DFT results

## Al2Mg3S6 (space group Pnnm, orthorhombic)
PBE0 results
calculated bandgap: 5.3 eV

## Mg3N8Si4Zn (space group P1, triclinic)
GGA-PBE results
calculated bandgap: 3.6 eV

## AlSb (space group I-4m2)
r2SCANh+D4 results
calculated bandgap: 1.9 eV
experimental value: AlSb (F-43m): band gap = 1.58 eV (indirect)

## Cd3Na2S2Se2 (space group Cmm2, orthorhombic)
GGA-PBEsol results
calculated bandgap: 1.0 eV

## (11-20)-oriented HgTe2Zn surface (space group R3m, rhombohedral), film thickness 11.1 Å
HSEsol results
calculated bandgap: 1.6 eV

## WCrSi4 (space group C2/m), (110) surface, 11.6 Å film
GGA-PBEsol results
remark: doubtful
calculated bandgap: 0.0 eV

## AgCuO (space group Cmme, orthorhombic)
HSE results
calculated bandgap: 1.5 eV

## (111)-oriented antifluorite K2S surface, film thickness 8.5 Å
HSE06@PBE results
calculated bandgap: 2.9 eV

## AlO3Y (space group R-3c, rhombohedral)
GW (G₀W₀@PBEsol) results
calculated bandgap: 7.2 eV

## Al2CTe (space group R3m, rhombohedral)
HSE results
calculated bandgap: 0.5 eV

## (100)-oriented SiTi surface (space group Cmmm, orthorhombic), film thickness 3.7 Å
GGA-PBE results
calculated bandgap: 0.0 eV
experimental value: bulk SiTi (Pnma): band gap = 0 eV (metallic, no gap)

## (11-20)-oriented BrClTl2 surface (space group R-3m, rhombohedral), film thickness 4.5 Å
HSE results
calculated bandgap: 4.5 eV

## GeS4Sn (space group P2/m, monoclinic)
PBE+D3(BJ) results
calculated bandgap: 0.8 eV

## (110)-oriented MoNi4V surface (space group C2/m, monoclinic), film thickness 7.4 Å
GGA-PBE results
calculated bandgap: 0.0 eV

## Bi2MnSe2Te2 (space group R3m, rhombohedral), 2D slab, N = 2 layers
rev-vdW-DF2 results
remark: doubtful: the gap is so narrow that the bands may be crossed or inverted
calculated bandgap: 0.1 eV

## breithauptite (NiSb) (space group P63/mmc), (11-20) surface, 3.9 Å film
LDA results
calculated bandgap: 0.0 eV

## (11-20)-oriented CoNiPd surface (space group P3m1, trigonal), film thickness 5.2 Å
GGA-PBEsol results
calculated bandgap: 0.0 eV

## (100)-oriented NiSi2Ti surface (space group Pmmn, orthorhombic), film thickness 5.8 Å
GGA-PBEsol results
calculated bandgap: 0.0 eV

## HfTiSiGeO8 (space group I-4m2)
HSEsol results
calculated bandgap: 4.2 eV

## (11-20)-oriented AlGa3N4 surface (space group P3m1, trigonal), film thickness 6.3 Å
HSE06@PBE results
calculated bandgap: 3.3 eV
experimental value: Al0.25Ga0.75N (alloy, amorphous): optical gap = 4.1 eV (film, from transmission cutoff near 300 nm, UV-visible transmission)

## In3P2As (space group P3m1), (11-20) surface, 6.4 Å film
LDA results
calculated bandgap: 0.6 eV

## orthorhombic BaO3Si
r2SCAN0 results
calculated bandgap: 7.6 eV

## HfSSe7Zr3 (space group C2, monoclinic)
HSE results
calculated bandgap: 0.9 eV

## MoS8SnTiW (space group P-1, triclinic)
GGA-PBE results
calculated bandgap: 0.0 eV

## ZrS (space group P4/nmm), (001) surface, 5.4 Å film
LDA results
calculated bandgap: 0.0 eV
experimental value: bulk ZrS (NaCl type, Fm-3m): band gap = 0 eV (a metal, no gap)

## Pb2SnS2Se (space group I4mm)
PBEsol0 results
calculated bandgap: 1.6 eV

## SiSn (space group P-6m2)
PBE0 results
calculated bandgap: 1.3 eV

## (0001)-oriented alpha-Ga2O3 surface, film thickness 6.7 Å
HSE06@PBE results
calculated bandgap: 4.8 eV
experimental value: bulk Ga2O3 (α, corundum, R-3c): band gap = 5.1 eV

## Nb2CN (space group R-3m), (11-20) surface, 6.3 Å film
r²SCAN results
calculated bandgap: 0.0 eV

## FLi
r2SCAN+D3(BJ)-ATM results
calculated bandgap: 10.5 eV
experimental value: band gap = 13.7 eV (single crystal, direct)

## NiSi (space group Pmmn), (100) surface, 5.9 Å film
GGA-PBEsol results
calculated bandgap: 0.0 eV
experimental value: bulk NiSi (Pnma): band gap = 0 eV (a metal, no gap)

## MoS4W (space group Pm, monoclinic)
revPBE results
calculated bandgap: 0.9 eV
experimental value: MoS4W (alloy, P63/mmc): band gap = 1.4 eV (photoluminescence at ambient conditions)